{"formula": "AuVF6", "sg": "R-3", "xc": "DFT-HSE06", "cell volume per atom [Å3/atom]": 16.2}
{"formula": "rock-salt cadmium oxide", "experimental value": "volume = 12.95 Å³/atom (diffraction)", "xc": "rev-vdW-DF2", "cell volume per atom [Å3/atom]": 13.3}
{"formula": "C6H6IN", "sg": "P21/m", "xc": "r2SCAN+D3(BJ)", "cell volume per atom [Å3/atom]": 11.7}
{"formula": "Li6PSe5Cl", "sg": "F-43m", "xc": "DFT-r2SCAN", "effective mass of electrons [m_e]": 0.33}
{"formula": "diiron boride (Fe2B)", "sg": "I4/mcm", "case": "parallel spin alignment", "experimental value": "Fe2B (tetragonal CuAl2-type, I4/mcm): ordered moment = 1.9 μB (for Fe)", "xc": "DFT-HSE06", "DOS near EF (about ±0.4 eV) [states/eV per atom]": 0.255, "spin polarization near the Fermi level [%]": -23.47, "maximum local spin moment [μ_B]": 2.666}
{"formula": "C8H16N2O8S2", "sg": "P-1", "case": "at 3 gigapascals", "xc": "DFT-r2SCAN", "calculated direct band gap [eV]": 3.415}
{"formula": "C10H12N2O8Se2", "sg": "P-1", "xc": "HSE06+D3", "calculated band gap Eg [eV]": 5.26}
{"formula": "C10H16N2O2", "sg": "P-1", "case": "at 1.5 gigapascals", "xc": "TASK", "calculated band gap Eg [eV]": 3.68}
{"formula": "Sc3Ni2Ag", "sg": "P4/mmm", "xc": "DFT-r2SCAN", "unit-cell edge length a [Å]": 3.197, "c [Å]": 10.02, "ρ [g/cm3]": 5.839, "average nearest-neighbor distance [Å]": 2.769, "shortest Ag–neighbor distance in the first coordination shell [Å]": 2.971, "largest Ag–ligand distance in the first coordination shell [Å]": 3.447}
{"formula": "Nb3VO6", "sg": "P6322", "xc": "MACE-MPA-0 (machine-learned potential)", "lowest optical phonon frequency at Γ (imaginary shown as negative) [cm-1]": 73.00}
{"formula": "Y2Zr6SO", "sg": "Fm-3m", "xc": "DFT (LDA)", "DOS near EF (about ±0.2 eV) [states/eV per atom]": 0.761}
{"formula": "Mn5V3", "sg": "Cmmm", "case": "on the lattice of Mo5V3", "xc": "DFT-r2SCAN", "remark": "doubtful", "magnetic moment [μB/atom]": 1.00}
{"formula": "Sr2GeO4", "sg": "Ama2", "xc": "DFT (LDA)", "remark": "doubtful: it includes the strain energy of another functional's geometry", "formation enthalpy [eV/atom]": -2.84}
{"formula": "zinc sulfide (ZnS)", "sg": "P3m1", "case": "(10-10) in-plane biaxial strain of +2%", "experimental value": "unstrained ZnS (8-layer polytype, P63mc): volume = 19.71 Å³/atom (diffraction)", "xc": "Stillinger-Weber (force field)", "cell volume per atom [Å3/atom]": 20.1}
{"formula": "CO2-III", "sg": "Cmce", "experimental value": "CO2 (I, Pa-3): bulk modulus = 6 GPa (high-pressure phase, zero-pressure value)", "xc": "MACE-MPA-0+D3(BJ) (machine-learned potential)", "incompressibility [GPa]": 10}
{"formula": "Cd3Hg2Se3TeS", "sg": "Cm", "xc": "DFT-HSE06", "formation enthalpy [eV/atom]": -0.52}